Within GW (G0W0@PBEsol), LiBaAs (space group P-6m2) (+1.2% biaxial strain in the (0001) plane) is found to have a calculated minimum vertical band gap of 1.029 eV. Within MACE-MPA-0 (machine-learned potential), the barium zirconium hafnium oxide Ba3ZrHf2O9 (space group P-3m1, #164) is found to have a volume of 15.1 A^3/atom. Within PBE, Ti2V2WMo intermetallic (space group C2/m, #12) is found to have a density of electronic states g(E) within roughly 0.2 eV on either side of the Fermi level of 1.250 states/eV per atom, a Voigt–Reuss–Hill shear modulus of 51.76 GPa and a modulus of elasticity (Hill average) of 141.6 GPa. the titanium tantalum vanadium silicide TiTaVSi6 (space group P2, #3) was studied in MACE-MPA-0 (machine-learned potential) (remark: without LO-TO splitting), where its maximum zone-center phonon frequency (no LO-TO splitting) equals 409 1/cm. In experiments on unstrained SnSe (orthorhombic distorted rock salt, Pnma), the density is 6.18 g/cm³ (300 K). Within rev-vdW-DF2, β-tin selenide (-2% (010) biaxial strain) is found to have a unit-cell parameter a of 4.176 Å, a length of lattice vector b of 11.86 Å, a lattice constant c of 4.193 Å, a density of 6.322 g/cm³, an avg. NN distance r_NN of 2.762 Å and a distance from selenium to the closest atom in its first coordination shell of 2.762 Å. When HfO2 (orthorhombic ferroelectric, Pca21) is measured, the static permittivity is 30 (approximate value, polycrystalline film). ferroelectric orthorhombic hafnium oxide (+1% (001) biaxial strain) was studied in PBEsol, where its static dielectric constant κ equals 22.4. In experiments on V2S5 (phase not stated), the density is 3 g/cm³ (specific gravity). V2S5 (space group Cmmm) was studied in PBE, where its unit-cell parameter a equals 4.616 Å, its length of lattice vector b equals 14.77 Å, its lattice constant c equals 4.513 Å, its density equals 2.831 g/cm³, its avg. NN distance r_NN equals 2.269 Å and its distance from sulfur to the closest atom in its first coordination shell equals 2.210 Å. Experimentally, PbSnO3 (Fd-3m) at ambient pressure has a volume of 15.39 Å³/atom (diffraction). cubic perovskite lead metastannate (pressure 4 GPa, Pm-3m symmetry before optimization) was studied in PBEsol, where its volume equals 13.2 A^3/atom. Within PBEsol, the yttrium gallium phosphide Y3GaP4 (space group Pm-3m, #221) is found to have a lowest optical-branch frequency at the BZ center (negative for an imaginary mode) of -91.48 1/cm. Mn2PAs (space group P-6m2, #187) was studied in LDA, where its volume equals 13.3 A^3/atom. Within PBEsol, the zinc indium aluminum oxide Zn2InAlO5 (space group P6_3/mmc, #194) (-1% (0001) biaxial strain) is found to have a lowest optical-branch frequency at the BZ center (negative for an imaginary mode) of 37.53 1/cm, a ⟨ε_∞⟩ of 4.229, an orientationally averaged refractive index in the long-wavelength limit of 2.057 and a linear birefringence (e-ray index minus o-ray index) of -0.018. SnMg2GeO6 (space group R3, #146) was studied in PBE (remark: doubtful: it includes the strain energy of another functional's geometry), where its E_form equals -2.01 eV/atom. In experiments on MgO (Fm-3m), the band gap is 7.8 eV (magnesia). MgO (magnesium oxide) was studied in PBE, where its calculated minimum vertical band gap equals 4.472 eV. Within MACE-MPA-0 (machine-learned potential), Ge5Si9 (space group R3m, #160) (-3% (0001) biaxial strain) is found to have a volume of 20.4 A^3/atom. Within EAM (force field), L10 NiFe (space group P4/mmm) (+3% biaxial strain in the (100) plane, other dimensions held) is found to have a strain energy of 19.63 meV atom⁻¹ and a mean in-plane stress σ_∥ (positive = tensile) of 8.554 GPa. Within PBE+D3(BJ), Y2S2Se (space group P-3m1) (remark: without LO-TO splitting) is found to have a maximum zone-center phonon frequency (no LO-TO splitting) of 303 1/cm. Within PBEsol, Pd2AuIn intermetallic (space group Fm-3m, #225) (P = 2.5 GPa) is found to have a calculated VBM–CBM gap of 0.00 eV. Cs2ClBr (space group P4/mmm, #123) (+2.4% (001) biaxial strain) was studied in LDA, where its lowest optical-branch frequency at the BZ center (negative for an imaginary mode) equals 38.96 1/cm. MnTiCaSrO6 (space group Pmmm, #47) (+1.5% (001) biaxial strain) was studied in PET-OMat-S (machine-learned potential), where its strain energy equals 5.030 meV atom⁻¹ and its mean in-plane stress σ_∥ (positive = tensile) equals 4.500 GPa. the tin cadmium sulfide SnCdS2 (space group P4/mmm, #123) was studied in PET-MAD-S 1.6 (machine-learned potential), where its volume equals 22.4 A^3/atom. Within PET-OMAD-S (machine-learned potential), Nb4C3Hf (space group P6_3/mmc, #194) (+3% (0001) biaxial strain) is found to have a strain energy of 25.33 meV atom⁻¹ and a mean in-plane stress σ_∥ (positive = tensile) of 9.823 GPa. the scandium indium aluminum nitride Sc2In3Al3N8 (space group Cmm2, #35) (+1.5% [100]/[001] shear strain) was studied in PBE, where its calculated VBM–CBM gap equals 1.55 eV. Within rSCAN, RhCo intermetallic (space group P3m1, #156) is found to have a density of electronic states g(E) within roughly 0.2 eV on either side of the Fermi level of 1.159 states/eV per atom, a Fermi velocity averaged over the Fermi surface of 3.213 10⁵ m/s, a spin polarisation near the Fermi level of -19.48 % and a max. atomic spin moment m_s of 2.017 Bohr magnetons. Ag2CO3 (silver carbonate) (space group C2/m, #12) (using the Na2CO3 cell parameters) was studied in mBJ (remark: doubtful), where its m_h* (harmonic average over directions) equals 2.453 m_e.